DFT results

GeSb2SeTe3 (R3m) by rev-vdW-DF2 -> lattice constant a 4.223 Å, lattice constant c 40.47 Å, density 6.200 g/cm³, mean distance to the nearest neighbour 2.936 Å
HfVRe (Imma) by GGA-PBE -> computed band gap 0.00 eV
C (Fd-3m) by GW (G₀W₀@PBE) -> computed band gap 5.53 eV [experiment: band gap 5.6 eV (diamond)]
LuAl3O6 (R3), +1.6% uniaxial strain along [1-100] by PET-MAD-S 1.6+D3(BJ) (machine-learned potential) -> energy relative to the unstrained cell 2.288 meV/atom, uniaxial stress, positive in tension 4.788 GPa
CuGaO2 (R-3m), using the CuInO2 cell parameters by HSE06 hybrid DFT -> computed smallest direct gap 2.387 eV [experiment: CuGaO2 (Pna21): optical gap 1.47 eV (at an unstated temperature, by diffuse reflectance, on a powder)]
β-SbO2 (C2/c) by GGA-PBEsol -> formation energy -1.44 eV/atom [experiment: Sb2O4 (phase not stated): formation enthalpy -908 kJ/mol (298 K)]
HfSiO4 (Cmmm), uniaxially strained by +0.75% along [001] by PET-OMat-S (machine-learned potential) -> volume 10.4 Å³/atom [experiment: unstrained HfSiO4 (I41/amd): volume 10.73 Å³/atom (diffraction)]
Ga2AlN3 (R3), (0001)-plane biaxial strain: +2.4%, cell clamped out of plane by GGA-PBE -> energy relative to the unstrained cell 17.66 meV/atom, mean in-plane stress, positive in tension 9.809 GPa
CoPd3Ni2 (C2/m), uniaxially strained by -3% along [001] by EAM (force field) -> volume 13.1 Å³/atom
Hg6Si2O7 (C2/m), -0.8% uniaxial strain along [100] by DFT-LDA -> hole mass (harmonic mean over directions) 0.742 m_e
α-Al2O3, (0001) in-plane biaxial strain of -3.6% by GGA-PBE -> volume 8.3 Å³/atom [experiment: unstrained Al2O3 (R-3c): volume 8.47 Å³/atom (diffraction)]
FeCoF4 (Cmmm), [010] axis strained by -2.4%, remaining dimensions unchanged by vdW-DF-C09 -> lowest optical phonon at the zone centre (negative if imaginary) -64.11 cm⁻¹